First-principles data

## potassium scandium sulfide KScS<sub>2</sub> in P6<sub>3</sub>/mmc
hybrid DFT (HSE06) results
calculated smallest direct gap: 3.701 eV
hole mass (harmonic mean over directions): 0.569 m_e

## hafnium oxide HfO<sub>2</sub> in P4<sub>2</sub>/nmc, +1.6% [110] uniaxial strain
DFT (PBEsol) results
calculated smallest direct gap: 4.561 eV
measured: unstrained HfO2 (monoclinic, P21/c): smallest direct gap 5.61 eV (powder, 300 K, diffuse reflectance)

## In3PAs2 in Imm2, +0.8% biaxial strain in the (001) plane
hybrid DFT (HSE06) results
calculated smallest direct gap: 0.600 eV
measured: unstrained In3PAs2 (alloy, F-43m): band gap 0.7 eV (0 K, transmission edge and photoluminescence)

## C18H4Cl4N4S4 in P-1, at 1.5 GPa
HSE06+D3 results
calculated smallest direct gap: 1.969 eV

## AgBC<sub>4</sub>N<sub>4</sub> in P-43m, -0.8% [001] uniaxial strain
hybrid DFT (HSE06) results
calculated smallest direct gap: 6.153 eV
energy relative to the unstrained cell: 0.032 meV/atom
uniaxial stress, positive in tension: -0.049 GPa

## BaCa<sub>2</sub>OSb<sub>2</sub>Sr in I4mm
DSH results
calculated smallest direct gap: 1.337 eV

## FeO<sub>4</sub>Sb in I4<sub>1</sub>md, -2.4% biaxial strain parallel to (001)
r2SCAN+rVV10 results
calculated smallest direct gap: 1.351 eV

## rhombohedral AlBiO<sub>3</sub>, +1.2% [11-20] uniaxial strain
MGGAC results
calculated smallest direct gap: 3.516 eV

## AsB<sub>6</sub>P<sub>5</sub> in Cm, applied [001]–[010] shear of +3.38%
DFT (r2SCAN) results
calculated smallest direct gap: 1.578 eV

## Cd<sub>4</sub>HgSSe<sub>4</sub> in R3m
hybrid DFT (HSE06) results
calculated smallest direct gap: 0.975 eV

## hexagonal CrSi<sub>2</sub>, +0.75% biaxial strain parallel to (0001)
WC results
calculated smallest direct gap: 0.477 eV
measured: unstrained CrSi2 (P6222): smallest direct gap 0.67 eV (optical absorption)

## C10H6Cl2N2O4 in P-1, +2% biaxial strain in the (001) plane
DFT (r2SCAN) results
calculated smallest direct gap: 1.605 eV